rhombohedral ordered Cd0.5Zn0.5SnO3 (space group R3, no. 146), under biaxial strain of -2.25% in the (10-10) plane; PBEsol; unit-cell parameter c: 14.08 Å; density ρ: 7.134 g cm⁻³; mean nearest-neighbor separation: 2.046 Å; shortest Cd–neighbor distance in the first coordination shell: 2.169 Å; maximum first-shell bond length around cadmium: 2.524 Å; relative change in the (10-10) interplanar spacing: 2.117 %
cubic Lu3LaS4 (space group Pm-3m, no. 221); PBE (remark: without LO-TO splitting); highest optical phonon frequency at Γ: 343 cm^-1
tetragonal NiFeBa2O6 (space group P4/mmm, no. 123); PET-OMat-S (machine-learned potential) (remark: without LO-TO splitting); highest optical phonon frequency at Γ: 456 cm^-1
rhombohedral ordered ZnS0.5Se0.5 (space group R3m, no. 160), +2.4% [0001] uniaxial strain, lateral dimensions fixed; PBEsol; wavenumber of the lowest-lying optical phonon at the Brillouin zone centre (negative if imaginary): 63.55 cm^-1
orthorhombic MnNbB4 (space group Pmmm, no. 47); LDA; density of electronic states g(E) within roughly 0.4 eV on either side of the Fermi level: 0.426 states/eV per atom; largest on-site spin moment: 1.705 μ_B
fcc elemental ruthenium; PET-OMat-S (machine-learned potential); V/N: 13.8 Å³/atom [observed: Ru (P63/mmc): volume 13.55 Å³/atom (diffraction)]
rhombohedral VTi4CN4 (space group R3m, no. 160), uniaxial [0001] strain of -0.5%; MACE-MPA-0 (machine-learned potential); V/N: 9.5 Å³/atom
monoclinic AlSc5N6 (space group C2/m, no. 12); PBEsol; V/N: 10.7 Å³/atom
monoclinic ordered Bi2Te1.5S0.5Se (space group Pm, no. 6), uniaxial [001] strain of -3%; r²SCAN+rVV10; calculated lowest direct band-gap energy E_dir: 0.756 eV
monoclinic MoWN (space group P2/m, no. 10), strained +4.5% in shear between [010] and [100]; WC; density of electronic states g(E) within roughly 0.2 eV on either side of the Fermi level: 0.567 states/eV per atom; strain energy Es: 7.971 meV/atom; σ_shear: 4.804 GPa
monoclinic CdPbS2 (space group Cm, no. 8); r²SCAN+rVV10; hole effective mass mh* harmonically averaged over directions: 1.018 m₀
NiFeTiO5 (space group Amm2); PET-OMat-S (machine-learned potential); wavenumber of the lowest-lying optical phonon at the Brillouin zone centre (negative if imaginary): 104.1 cm^-1
Zn2STe (space group P3m1), -2.25% biaxial strain in the (11-20) plane, other dimensions held; LDA; strain energy Es: 11.94 meV/atom; average in-plane stress (tensile positive): -3.878 GPa
B2 RuAl (space group Pm-3m); PBE; bulk modulus K: 200 GPa [observed: bulk modulus 208 GPa (polycrystal, experimental column of Table 8)]
BSb, sheet; PBE; ionisation energy: 4.51 eV
beta-lithium orthophosphate, under biaxial strain of -1.5% in the (100) plane; PET-MAD-S 1.6 (machine-learned potential); strain energy Es: 1.802 meV/atom; average in-plane stress (tensile positive): -2.031 GPa
tetragonal CdK2F2Cl2 (space group P4/mmm, no. 123); r²SCAN+D3(BJ); V/N: 25.1 Å³/atom
orthorhombic ordered Mg0.5Hg0.5Se0.5Te0.5 (space group Pmm2, no. 25); PET-MAD-S 1.6 (machine-learned potential); V/N: 31.2 Å³/atom
hexagonal gallium monophosphide, uniaxial [11-20] strain of +1.6%; LDA; calculated band-gap energy: 1.09 eV [observed: GaP (P63mc): band gap 2.19 eV (nanostructure, film, 10 K, photoluminescence excitation)]
HfRuNiSi2 (space group I-4m2); PET-OMat-S (machine-learned potential); V/N: 14.5 Å³/atom
Hf2ZrTiO8 (space group P2), -2% biaxial strain in the (001) plane; PBEsol (remark: doubtful); strain energy Es: 9.332 meV/atom
rhombohedral ordered PbS0.75Se0.25 (space group R-3m, no. 166); LDA; wavenumber of the lowest-lying optical phonon at the Brillouin zone centre (negative if imaginary): -30.78 cm^-1
alpha-lead difluoride (space group Pnma, no. 62); vdW-DF-C09; calculated lowest direct band-gap energy E_dir: 4.355 eV [observed: PbF2 (Fm-3m): band gap 5.84 eV (298 K, reflectance)]
orthorhombic ordered Sn0.25Ge0.125Si0.625 (space group Cmm2, no. 35); WC (remark: doubtful: it includes the strain energy of another functional's geometry); formation energy per atom: 0.11 eV per atom